First-principles data

At the PET-OMat-S (machine-learned potential) level, rutile NiF2 (P42/mnm) (+0.8% uniaxial strain along [110]) shows a volume of 12 Å³ per atom. In experiments on unstrained NiF2 (P42/mnm), the volume is 11.12 Å³/atom (diffraction).
At the PET-OMat-S (machine-learned potential) level, ScBa2BiO6 (P4/mmm) shows a volume of 16 Å³ per atom.
At the PBE+D3(BJ) level, Mo3LiTe6 (P-3m1, #164) shows a volume of 23 Å³ per atom.
According to MACE-MPA-0 (machine-learned potential), Sr2SeSO6 (Pm, #6) has a volume of 16 Å³ per atom.
At the PBE+D3(BJ) level, MoSeTe (R3m) shows a volume of 22 Å³ per atom.
According to PBE+D3(BJ), NbMo3S8 (Imm2) (-1.6% uniaxial strain along [100]) has a volume of 17 Å³ per atom.
According to PET-OMat-S (machine-learned potential), aluminum tantalate (Pbcn, #60) has a volume of 10 Å³ per atom. When it is measured, the volume is 10.06 Å³/atom (diffraction).
At the PBE level, Li2HgPb (P63/mmc) shows a volume of 24 Å³ per atom.
At the PET-MAD-S 1.6+D3(BJ) (machine-learned potential) level, rubidium hexafluoroplatinate(IV) (P-3m1, #164) shows a volume of 16 Å³ per atom.
According to MACE-MPA-0 (machine-learned potential), NaSbTe2 (R-3m, #166) has a volume of 32 Å³ per atom.
According to MACE-MPA-0 (machine-learned potential), Pd6SnGeSi (P-6) has a volume of 16 Å³ per atom.
At the PBE level, Ni2RuSi (Fm-3m, #225) shows a volume of 12 Å³ per atom.